MgInCl₃ in Pm3̄m, no. 221 by DFT (r2SCAN) -> formation energy -1.67 eV per atom
VSb in I41md, no spin by DFT (r2SCAN) -> volumetric mass density 7.64 g/cc, cohesive energy 3.58 eV per atom, N(EF) 0.34 per eV per atom
Sr₃W₂O₉ in C2/c, no. 15 by DFT (r2SCAN) -> formation energy -2.92 eV per atom
LiSrSb in Pnma, no. 62 by DFT (r2SCAN) -> static dielectric constant κ 16.7
Y₄P₃ in Pm3̄m, no. 221 by DFT (r2SCAN) -> cell volume per atom 25.3 A^3/atom
Li₂MgH₄ in Cmmm, no. 65 by a fit to the RPA's screening (on r2SCAN's bands) -> screening wavenumber 1.14 Å⁻¹
La3Sb in Pm-3m by linear response in PBEsol -> λep 0.87
CaAuP in P6₃/mmc, no. 194 by HSE06 with spin-orbit coupling -> bandgap calculated using HSE06 with SOC 0.00 eV, topological gap (HSE06) 0.00 eV
LiCdBi in F4̄3m, no. 216 by DFT (r2SCAN) -> cell volume per atom 26.4 A^3/atom
Bi(OH)F₂ in Cc, no. 9 by DFT (r2SCAN) -> theoretical band gap Eg 4.73 eV
LiYCu₂As₂ in P3̄m1, no. 164 by DFT (r2SCAN) -> rigidity modulus 51 GPa, elastic modulus 127 GPa
KLiCd₂Bi₂ in P3̄m1, no. 164, temperature: 300 by scattering in proportion to the density of states in r2SCAN with spin-orbit coupling -> thermopower of the undoped material at 300 K with DOS-proportional scattering -109 uV/K
NaLiS in P4/nmm by the Bethe-Salpeter equation (on r2SCAN's bands, from G0W0's gap) -> theoretical optical gap (first bright exciton, based on the G₀W₀ band gap) 5.06 eV
ThPt₂ in I4/mmm, no. 139 by DFT (r2SCAN) -> volumetric mass density 16.36 g/cc, E_hull (compound itself excluded from the hull) -63 meV/atom, cohesive energy 7.09 eV per atom, N(EF) 0.30 per eV per atom
calcite-type gallium borate in R3̄c, no. 167 by hybrid DFT (HSE06) -> cell volume per atom 8.6 A^3/atom [observed: volume 8.53 Å³/atom (100 K, diffraction)]
Tb2CdO2Cl4 in P-3m1 by r2SCAN+rVV10 (remark: 4f moments left out) -> magnetic moment per atom 0.00 Bohr magnetons per atom
Pb2BiBrCl6 in Immm by r2SCAN+rVV10 -> formation energy -1.18 eV per atom
Nd4Ti3O12 in R-3 by hybrid DFT (HSE06) (remark: 4f levels left out) -> theoretical band gap Eg 4.57 eV
ZrFeSi in Pnma, no. 62, non-spin-polarized by DFT (r2SCAN) -> volumetric mass density 6.58 g/cc, cohesive energy 5.63 eV per atom, N(EF) 0.325 per eV per atom
ThSb2 in P4/nmm by DFT-PBEsol -> square-wire resistivity ρ (w = 8 nm, T = 300 K) 37.2 micro-ohm cm
gallium in R3̄m, no. 166 by DFT (r2SCAN) -> magnetic moment per atom 0.00 Bohr magnetons per atom
LaAcBr₂ in P3̄m1, no. 164 by r2SCAN+rVV10 -> theoretical band gap Eg 0.00 eV
zirconium triselenide in P2₁/m, no. 11 by a calculation of effective masses (r2SCAN on HSE06+D3's structure, without spin-orbit coupling) -> effective electron mass mn* in the direction of lowest mass 0.12 m₀, electron effective mass in the heaviest direction 6.60 m₀, conduction-band density of states effective mass 1.37 m₀, energy of the next band above the CBM at the same k-point, relative to the CBM 0.45 eV, minimum energy separation to the next conduction band for states near the CBM 0.23 eV, average effective mass of holes 0.51 m₀
Sc₄CI₄Cl in C2/m, no. 12 by r2SCAN+rVV10 -> spin polarization P of the electric current (P < 0 for minority spin) 0.0 %, root mean square Fermi velocity 2.49 10⁵ m/s, smallest unscreened plasma frequency for any polarisation direction 0.36 eV, bulk resistivity times mean free path, ρ0λ 52.0 10⁻¹⁶ Ω m², resistivity–mean free path product along the most favorable axis 22.6 10⁻¹⁶ Ω m², ρλ figure of merit along the least favorable axis 520.3 10⁻¹⁶ Ω m²
RbK₇ZnSn in P3m1, no. 156 by DFT (r2SCAN) -> line resistivity at 8 nm linewidth and 300 K (square cross-section, r2SCAN) 24.0 micro-ohm cm
Sr₂Cd₂As₃ in C2/m, no. 12 by r2SCAN+rVV10 -> average electron effective mass 0.24 m₀
2H-silver cobalt oxide in P6₃/mmc, no. 194, temperature: 300 by Boltzmann equation in PET-MAD, on a structure that the potential relaxed and DFT didn't -> average lattice thermal conductivity at 300 K from the Boltzmann transport equation with a machine-learned potential 75.87 W m⁻¹ K⁻¹, lattice thermal conductivity along the most conductive direction at 300 K from the Boltzmann transport equation with a machine-learned potential 97.31 W m⁻¹ K⁻¹, Boltzmann-transport lattice thermal conductivity κl along the poorest-conducting direction at 300 K from a machine-learned force field 33 W m⁻¹ K⁻¹, κL anisotropy (max/min) at 300 K from the phonon BTE with an ML potential 2.95, isotopically pure mean κL at 300 K (MLIP, BTE) 77.08 W m⁻¹ K⁻¹, mean ratio of phonon linewidth to phonon frequency at 300 K from the Boltzmann equation with MLIP force constants 0.4 %
ScRh4Be6 in P-6m2 by a learned potential, harmonic, on a structure that the potential relaxed and DFT didn't -> lowest Γ-point optical phonon frequency from a machine-learned potential (negative if imaginary) -95 cm-1, ω_max(Γ) (MLIP, no LO-TO splitting) 554 cm-1, lowest cell-doubling zone-boundary phonon frequency (MLIP, imaginary modes shown as negative) -131 cm-1, most negative phonon frequency (MLIP, 0 if no imaginary modes) -131 cm-1, phonon ω_max (MLIP) 554 cm-1
CoCuBe2 in P4/mmm by DFT (r2SCAN) -> electrical resistivity due to phonon scattering at 300 K in the direction of highest conductivity, calculated with r²SCAN 5.55 micro-ohm cm, maximum-to-minimum directional resistivity ratio from the r²SCAN functional 1.64, phonon contribution to the resistivity at 77 K (Ziman formula, r2SCAN meta-GGA) 0.52 micro-ohm cm, phonon-limited temperature coefficient of resistivity α (300 K) 0.44 % per K, electron transport lifetime τtr at 300 K (Drude model, r2SCAN) 23.2 fs, Drude plasma frequency calculated with r2SCAN 5.75 eV
CdZnGe₂O₆ in R3, no. 146 by r2SCAN, averaged at 300 K -> average effective mass of holes 4.06 m₀
Y₂Zr₂Te₅ in P3̄m1, no. 164 by DFT-PBE -> formation energy -1.00 eV per atom
CaY₂Te₃ in Immm, no. 71 by r2SCAN+rVV10 -> minimum plasma energy over polarizations 3.69 eV, flat-surface solar absorptance 54 %, negative of the ratio of the real to the imaginary part of the permittivity at 633 nm 0.00, optical reflectance for 633 nm light 13 %, light transmittance τv of a layer of thickness 200 nm under daylight illumination 8 %, difference in %R between polarizations (λ = 633 nm) 6 points